Simulation summary

tetragonal SnGeTe₂ (P4/mmm) was studied in SevenNet-l3i5 (machine-learned potential), where its shear modulus (Hill average) equals 27.75 GPa, its Young's modulus (Hill average) equals 69.25 GPa, its elastic constant C11 equals 80.96 GPa, its elastic constant C12 equals 50.31 GPa, its elastic constant C13 equals 3.94 GPa and its elastic constant C33 equals 133.8 GPa. Within SevenNet-l3i5+D3(BJ) (machine-learned potential), monoclinic C₁₄Cl₈S₂ (P2₁/c) is found to have a bulk modulus of 14 GPa. rhombohedral Cr₃Fe₃Ge₂ (R32) was studied in PET-OMat-S (machine-learned potential), where its elastic constant C44 equals 92.79 GPa, its Poisson's ratio (Hill average) equals 0.293, its longitudinal speed of sound in a polycrystal equals 5.796 km/s, its transverse speed of sound in a polycrystal equals 3.135 km/s and its elastic Debye temperature equals 456.8 K. trigonal BaMnOsO₆ (P312) was studied in SevenNet-0 (machine-learned potential), where its volume equals 15.2 Å³ per atom. Within r2SCAN, marcasite-type RhN₂ is found to have a longest distance from N to its first shell of neighbours of 1.303 Å. orthorhombic MnAg₂ (Pnma) was studied in MACE-MPA-0 (machine-learned potential), where its shear modulus (Hill average) equals 32.61 GPa, its Young's modulus (Hill average) equals 87.31 GPa, its Poisson's ratio (Hill average) equals 0.339, its longitudinal speed of sound in a polycrystal equals 3.911 km/s, its transverse speed of sound in a polycrystal equals 1.931 km/s and its elastic Debye temperature equals 250.3 K. MnRu2Zn (Fm-3m) was studied in PBEsol (remark: not the ground state; without LO-TO splitting), where its highest zone-center phonon frequency equals 243 cm⁻¹. Within PBEsol+D3, orthorhombic AgCuS (Cmcm) (under biaxial strain of -1% in the (001) plane) (remark: doubtful: it relaxed to a cell whose proportions differ from the given one's by over 8%; without LO-TO splitting) is found to have a highest zone-center phonon frequency of 356 cm⁻¹. Within HISS, orthorhombic C₂Cl₄N₃Bi (Cmcm) is found to have a calculated band gap of 0.00 eV. Within PBEsol, cubic SrNbF₆ (Fm-3m) (uniaxial [110] strain of -3.6%) (remark: doubtful: two programs disagree under PBEsol) is found to have a refractive index at 193 nm of 2.071. Within r2SCAN, Mg2CuGaSe4 (I-4) (at 4 GPa) is found to have an onset of strong absorption (10 per μm) of 2.680 eV, a reflectance at 589 nm of 21.79 %, a refractive index at 589 nm of 2.744, an extinction coefficient at 589 nm of 0.127, a refractive index at 193 nm of 2.761 and an extinction coefficient at 193 nm of 1.793. Within r²SCAN+D3(BJ), monoclinic InNbS₃ (P2₁/m) (under biaxial strain of +1% in the (100) plane) is found to have a density of states within about 0.2 eV of the Fermi level of 0.202 states/eV per atom, an energy relative to the unstrained cell of 1.342 meV/atom and a mean in-plane stress, positive in tension of 1.184 GPa. Experiment gives unstrained GaAs0.4P0.6 (alloy, F-43m) a band gap of 2.1 eV (300 K). Within r2SCAN, monoclinic Ga₅P₃As₂ (C2) (under +2.25% shear between [010] and [001]) is found to have a calculated band gap of 1.51 eV. cubic HfAgF₆ (Fm-3m) was studied in LDA, where its density of states within about 0.2 eV of the Fermi level equals 0.684 states/eV per atom. Within PET-OMat-S (machine-learned potential), tetragonal Ga₅Bi₂AsSb₂ (I-4m2) is found to have an elastic constant C44 of 33.53 GPa, a Poisson's ratio (Hill average) of 0.240, a longitudinal speed of sound in a polycrystal of 3.551 km/s, a transverse speed of sound in a polycrystal of 2.078 km/s and an elastic Debye temperature of 220.4 K. Within MS1, rhombohedral Pb₂Mg₅S₄Se₃ (R3m) (lattice parameters set to Hg₂Mg₅S₄Se₃ values) is found to have a hole mass (harmonic mean over directions) of 1.545 m_e.